{"formula": "NaCl-type LuS", "case": "substitutional Cl on the S site (Cl(S)), 25% Cl", "xc": "WC", "DOS near E_F (about ±0.4 eV) [states/eV per atom]": 0.483}
{"formula": "HfWSi", "sg": "Pnma", "case": "(100) surface, 3.4 Å film", "xc": "DFT (r2SCAN)", "DOS near E_F (about ±0.2 eV) [states/eV per atom]": 0.837}
{"formula": "tetragonal AlGa3Ir4Ca2", "sg": "P-4m2", "case": "neutral vacancy on the Ca sublattice (V(Ca)), 30-atom cell", "xc": "hybrid DFT (HSE06)", "DOS near E_F (about ±0.4 eV) [states/eV per atom]": 0.319}
{"formula": "tetragonal BiPd9Fe2", "sg": "P4/mmm", "case": "substitutional Ag on the Pd site (Ag(Pd)) (site 4 of 4), 1 in 18", "xc": "DFT-PBEsol", "substitutional energy [eV]": 0.42}
{"formula": "Ba2Zn", "sg": "I4/mmm", "case": "(110) surface, 5.7 Å film", "xc": "DFT-PBEsol", "E_surf [J/m2]": 0.42}
{"formula": "monoclinic VScO4", "sg": "C2/c", "measured": "VScO4 (I41/amd): optical gap = 3.49 eV (77 K, lowest band of the luminescence excitation spectrum)", "xc": "mBJ", "calculated widest DOS gap near the Fermi level E_F [eV]": 3.245, "calculated E_LUMO − E_HOMO [eV]": 3.245}
{"formula": "In2SiS", "sg": "P-4m2", "xc": "hybrid DFT (HSE06)", "bulk modulus B_0 [GPa]": 54}
{"formula": "monoclinic Hg5BeTe6", "sg": "Cm", "case": "substitutional Ag on the Hg site (Ag(Hg)) (site 1 of 3), 1 in 15", "xc": "hybrid DFT (HSE06)", "calculated widest DOS gap near the Fermi level E_F [eV]": 0.495, "calculated E_LUMO − E_HOMO [eV]": 0.000}
{"formula": "tetragonal Fe7Mn(100) surface", "sg": "I4/mmm", "case": "3.9 Å film", "xc": "hybrid DFT (HSE06)", "calculated E_g [eV]": 0.00}
{"formula": "Ti2GaC MAX phase", "sg": "P63/mmc", "case": "(11-20) surface, 4.6 Å film", "xc": "r2SCAN+SOC", "calculated E_g [eV]": 0.00}
{"formula": "tetragonal Al5V4(001) surface", "sg": "I4/mmm", "case": "5.3 Å film", "xc": "DFT (LDA)", "work function φ [eV]": 4.45}
{"formula": "monoclinic VNb2C2", "sg": "C2/m", "xc": "DFT-PBEsol", "Debye temperature from elastic constants [K]": 635.5}
{"formula": "In7Ag", "sg": "P-6m2", "xc": "DFT-PBEsol", "remark": "doubtful: the cell and its end members may not have kept one structure", "ΔH_mix from the P63/mmc end members Ag and In [meV atom⁻¹]": 42.33}
{"formula": "monoclinic K2TeBr4I2", "sg": "C2/m", "xc": "DFT-PBEsol", "frequency of the lowest Γ-point optical mode (negative values denote imaginary frequencies) [cm^-1]": 24.61}
{"formula": "tetragonal ZnLaCa", "sg": "I4mm", "case": "neutral Ca on the Zn site (Ca(Zn)), 27-atom cell, from the pure elements", "xc": "DFT-PBEsol", "defect formation enthalpy ΔH_f [eV]": 1.43}
{"formula": "trirutile Ta2ZnO6(001) surface", "case": "4.6 Å film", "xc": "OFR2", "remark": "doubtful: it includes the strain energy of another functional's geometry", "E_surf [J/m2]": 2.85}
{"formula": "Mo2HfO8", "case": "neutral vacancy on the O sublattice (V(O)) (2-fold site) in a sheet, 33-atom cell", "xc": "hybrid DFT (HSE06)", "EA [eV]": 5.16}
{"formula": "ScPd5S", "sg": "P4/mmm", "case": "neutral S vacancy, 28-atom cell", "xc": "hybrid DFT (HSE06)", "DOS near E_F (about ±0.4 eV) [states/eV per atom]": 0.268}
{"formula": "tetragonal RhIr2Cr(100) surface", "sg": "I4/mmm", "case": "3.8 Å film", "xc": "DFT (LDA)", "remark": "doubtful", "largest on-site spin moment [Bohr magnetons]": 0.003}
{"formula": "trigonal ZrHfCN", "sg": "P3m1", "case": "neutral vacancy on the Zr sublattice (V(Zr)) (next to 3 C and 3 N), 32-atom cell", "xc": "OFR2", "DOS near E_F (about ±0.4 eV) [states/eV per atom]": 0.311}
{"formula": "rhombohedral NiPtHf2Si2(11-20) surface", "sg": "R3m", "case": "10.4 Å film", "xc": "hybrid DFT (HSE06)", "ionisation energy [eV]": 4.14}
{"formula": "hexagonal Cu2Nb(10-10) surface", "sg": "P6_3/mmc", "case": "12.5 Å film", "xc": "BEEF-vdW", "DOS near E_F (about ±0.2 eV) [states/eV per atom]": 1.100}
{"formula": "W2Mo13", "sg": "P-1", "case": "(110) surface, 8.4 Å film", "xc": "r2SCAN+SOC", "remark": "doubtful: it includes the strain energy of another functional's geometry", "E_surf [J/m2]": 3.47}
{"formula": "Bi2Te3", "case": "neutral Bi vacancy (5-fold site) in a sheet, 30-atom cell, Bi-rich", "xc": "BLYP", "remark": "doubtful: it includes the strain energy of another functional's geometry", "defect formation enthalpy ΔH_f [eV]": 1.75}
{"formula": "Ti3Pt2NiSi3", "sg": "P3m1", "xc": "PET-OMat-S (machine-learned potential)", "heat of formation [eV/atom]": -0.87}
{"formula": "CaFAt", "case": "substitutional Lu on the Ca site (Lu(Ca)) in a sheet, 1 in 8", "xc": "GAM", "work function φ [eV]": 2.46}
{"formula": "tetragonal Pd5LaCaP2", "sg": "P4/mmm", "xc": "DFT (r2SCAN)", "lattice parameter a [angstrom]": 4.227, "c-axis lattice parameter [angstrom]": 8.729}
{"formula": "ScInTe3", "sg": "Cc", "case": "Lu substituting for Sc, 1 in 6", "xc": "r2SCAN+rVV10", "lattice parameter a [angstrom]": 4.295, "b-axis lattice constant [angstrom]": 21.89, "c-axis lattice parameter [angstrom]": 7.086, "avg. dopant–NN distance (6 neighbors) [angstrom]": 3.019, "lattice volume change on a per-atom basis [%]": 0.909}
{"formula": "cubic Fe2MnGe(110) surface", "sg": "F-43m", "case": "6.0 Å film", "xc": "DFT-PBEsol", "work function φ [eV]": 4.67}
{"formula": "monoclinic Bi2AgS3Cl(010) surface", "sg": "P2_1/m", "case": "4.0 Å film", "xc": "PET-OMat-S (machine-learned potential)", "E_surf [J/m2]": 0.16}
{"formula": "tetragonal Rh2Zr2SbAs", "sg": "P-4m2", "xc": "DFT-PBEsol", "atomic volume [Å³ per atom]": 19.4}
{"formula": "tetragonal CrMoTa4(110) surface", "sg": "P4/mmm", "case": "11.2 Å film", "xc": "vdW-DF3-opt1", "remark": "doubtful: it includes the strain energy of another functional's geometry", "E_surf [J/m2]": 2.80}